Task: estimate the r²SCAN result for ScMn4C3 (space group #123).
Answer: volume 10.3 Å³ per atom

Q: What does r2SCAN+U give for CuCoB2O5 (space group #14)?
A: The density is 4.15 g/cm³ and the energy above competing phases is 67 meV/atom.

Q: What does r²SCAN give for CrGa2 (space group #123)?
A: The energy of formation is -0.06 eV per atom.

Q: What does r²SCAN give for CrAu7Bi (space group #10)?
A: The largest atomic moment is 3.82 μB, the magnetisation is 0.00 T, the size of the spin polarisation at Fermi level is 1 % and the lead of parallel spins over the best other order is -46 meV per magnetic atom.

Q: What does PBEsol give for Heusler Co2TiSn?
A: The energy of formation is -0.41 eV per atom.
Experiment gives it a formation enthalpy of -154 kJ/mol (powder, 298 K, high-temperature direct synthesis calorimetry).

Q: What does r²SCAN give for SrCaLu2O5 (space group #63)?
A: The volume is 14.1 Å³ per atom.

Task: estimate the r2SCAN+U result for KMgMnF6 (space group Cccm).
Answer: bulk modulus 74 GPa

Task: estimate the r²SCAN result for ScTaN2 (space group #194).
Answer: shear modulus 211 GPa and Young's modulus 511 GPa

Task: estimate the r²SCAN result for La8Ag35In13 (space group Pm) (no spin).
Answer: volume 21.4 Å³ per atom

Q: What does r²SCAN give for Pd2HfO6 (space group Pbcn)?
A: The energy of formation is -1.51 eV per atom.

Q: What does r²SCAN give for the (111) face of antiperovskite MgCo3C?
A: The surface energy is 2.18 J/m².

Task: estimate the PBEsol result for ScV4Pt5 (space group #83).
Answer: density 14.14 g/cm³, energy above competing phases 73 meV/atom and states at Fermi level 1.09 per eV per atom

Task: estimate the r2SCAN+rVV10 result for Sr8ON4 (space group F-43m).
Answer: volume 24.9 Å³ per atom

Task: estimate the r²SCAN result for CaZr5C3 (space group P2/c).
Answer: calculated band gap 0.00 eV

Q: What does r2SCAN+rVV10 give for YBiSnO6 (space group I4mm)?
A: The energy of formation is -1.96 eV per atom.

Task: estimate the r2SCAN+rVV10 result for the (111) face of CuAu-type NaBi.
Answer: work function 3.54 eV

Q: What does r2SCAN+rVV10 give for rock salt lead polonide?
A: The calculated least direct gap is 0.57 eV.

Q: What does r2SCAN+U give for Na2FeAlMo2O10 (space group #2)?
A: The density is 4.47 g/cm³ and the energy above competing phases is 90 meV/atom.

Q: What does r2SCAN+U give for VO (space group P63/mmc)?
A: The shear modulus is 107 GPa and the Young's modulus is 269 GPa.

Q: What does r2SCAN+rVV10 give for GeSb2S7 (space group #4)?
A: The calculated least direct gap is 0.48 eV.

Q: What does r2SCAN+rVV10 give for GeV3OS4 (space group #2)?
A: The density is 4.10 g/cm³, the energy above competing phases is 122 meV/atom, the cohesive energy is 5.02 eV/atom and the states at Fermi level is 0.16 per eV per atom.

Q: What does r²SCAN give for Ba2WS5 (space group #12)?
A: The net moment is 0.00 μB per atom.

Q: What does r²SCAN give for Sr2YbSi3O9 (space group #15)?
A: The bulk modulus is 82 GPa.

Task: estimate the r2SCAN, Reuss's bound at 300 K result for TaNbC2 (space group R-3m).
Answer: Reuss bulk modulus at 300 K by r2SCAN 313.6 GPa